Formula & Symmetry & Case & expt. & Functional & Remark & Result \\
\hline
Zn3CdAt8 & P-3m1 & - & - & r2SCAN+D3(BJ) & - & hole eff. mass (directional harmonic avg.) 0.504 m_0; ω$_{max}$(Γ) of the simulation cell 141.6 cm^-1; enthalpy of mixing ΔH$_{mix}$ from the P-3m1 end members CdAt$_{2}$ and ZnAt$_{2}$ 6.553 meV/atom \\
ZrMnAu4 & C2/m & - & - & HSE & - & longitudinal wave velocity of the polycrystalline aggregate 3.711 km s⁻¹; S-wave velocity of the polycrystalline material 1.817 km s⁻¹; elastic Debye temperature θ$_{D}$ 231.6 K \\
In$_{2}$STe$_{2}$ & Imm2, #44 & - & - & r²SCAN & - & ΔH$_{f}$ -0.53 eV atom⁻¹ \\
Sr$_{2}$Y$_{2}$CuAgSe$_{6}$ & Amm2, #38 & - & - & GGA-PBEsol & - & calculated band gap 1.08 eV \\
Ag2InSnSb2 & R3m & -2.25% uniaxial strain along [0001], other dimensions held & - & PET-OMat-S (machine-learned potential) & without LO-TO splitting & highest optical phonon frequency at Γ 130 cm^-1 \\
MgSc$_{2}$ZrO$_{6}$ & R3, #146 & - & - & r2SCAN+D3(BJ)-ATM & doubtful & hole eff. mass (directional harmonic avg.) 2.945 m_0 \\
L12 MnPt$_{3}$ & Pm-3m, #221 & ε$_{biax}$ = -1% in the (111) plane & unstrained MnPt3 (Pm-3m): volume 14.80 Å³/atom (diffraction) & MACE-MPA-0 (machine-learned potential) & - & cell volume per atom 15.0 Å³/atom \\
Ba$_{3}$P$_{2}$O$_{8}$ & R-3m, #166 & - & - & DD-RSH-CAM & - & calculated band gap 9.22 eV \\
TaCo$_{3}$ & Pmmn, #59 & - & - & rMS-RPBEl & doubtful: it includes the strain energy of another functional's geometry & ΔH$_{f}$ -0.16 eV atom⁻¹ \\
Ti3Te5Se & P31m & - & - & r2SCAN+rVV10 & - & cell volume per atom 26.6 Å³/atom \\
MgZr3N & Pmmm & -3.6% biaxial strain in the (100) plane & - & r2SCAN+SOC & - & cell volume per atom 18.1 Å³/atom \\
Pb$_{3}$Zn$_{2}$S$_{4}$Te & R3m, #160 & - & - & r²SCAN & without LO-TO splitting & highest optical phonon frequency at Γ 306 cm^-1 \\
HfNb$_{3}$CN$_{3}$ & Pm-3m, #221 & - & - & HSEsol & - & calculated band gap 0.00 eV \\
CdHgZn$_{4}$Se$_{6}$ & P3m1, #156 & - & - & r²SCAN & without LO-TO splitting & highest optical phonon frequency at Γ 236 cm^-1 \\
NiAs-type SnCu & - & ε$_{biax}$ = -1% in the (0001) plane & unstrained SnCu (P63/mmc): volume 19.33 Å³/atom (diffraction) & MS-B86bl & - & cell volume per atom 18.2 Å³/atom \\
ordered Mg$_{0.2}$Hg$_{0.8}$Se & I-4, #82 & - & - & QSGW & - & calculated band gap 0.81 eV \\